DFT results

C18H8N4O2 (space group P21/c, #14) was studied in r2SCAN+D3(BJ), where its volume equals 9.7 Å³/atom. In the lab, C18H8N4O2 (P21/c) shows a volume of 10.16 Å³/atom (296 K, diffraction).
In2HfBr5I (space group I4mm, #107) was studied in rev-vdW-DF2, where its volume equals 33.7 Å³/atom.
Within SevenNet-l3i5 (machine-learned potential), scheelite LuNbO4 (space group I41/a, #88) (+2.4% biaxial strain in the (001) plane) is found to have a volume of 12.5 Å³/atom.
Nb2NiAl3 (space group P63/mmc, #194) (-1.2% biaxial strain in the (10-10) plane) was studied in r²SCAN, where its volume equals 14.5 Å³/atom.
Within PET-MAD-S 1.6 (machine-learned potential), PbSnSeTe (space group P2/m, #10) is found to have a volume of 31.4 Å³/atom.
Y3ScO6 (space group R3, #146) was studied in r²SCAN, where its volume equals 13.7 Å³/atom.
WNi4Pd2Zn (space group P-4m2, #115) was studied in r²SCAN, where its volume equals 12.5 Å³/atom.
AgAlS2 (space group P3m1, #156) was studied in B3LYP, where its volume equals 19.3 Å³/atom. Experiment gives it a volume of 18.14 Å³/atom (diffraction).
In5GaAs2Sb4 (space group Pm) (-0.5% uniaxial strain along [010]) was studied in PBEsol, where its volume equals 25.1 Å³/atom.
In5AlP4As2 (space group P3m1) (+2% biaxial strain in the (11-20) plane) was studied in SevenNet-0+D3(BJ) (machine-learned potential), where its volume equals 26.0 Å³/atom.
Within WC, Cs2HfClBr5 (space group I4mm, #107) is found to have a volume of 34.6 Å³/atom.
Mo4GaGeC2 (space group P-6m2, #187) (-4.5% uniaxial strain along [0001]) was studied in PET-MAD-S 1.6 (machine-learned potential), where its volume equals 13.1 Å³/atom.
Within PET-MAD-S 1.6 (machine-learned potential), GaBPAs (space group Pmm2) is found to have a volume of 16.7 Å³/atom.
Within r²SCAN, V3Cr3Ge2 (space group R32, #155) (+1.6% biaxial strain in the (0001) plane) is found to have a volume of 12.7 Å³/atom.
CaPdAs (space group P-6m2, #187) was studied in PET-MAD-S 1.6 (machine-learned potential), where its volume equals 21.0 Å³/atom.
Within PBEsol, Cs2LiYI6 (space group Fm-3m) (+2% uniaxial strain along [110]) is found to have a volume of 41.4 Å³/atom.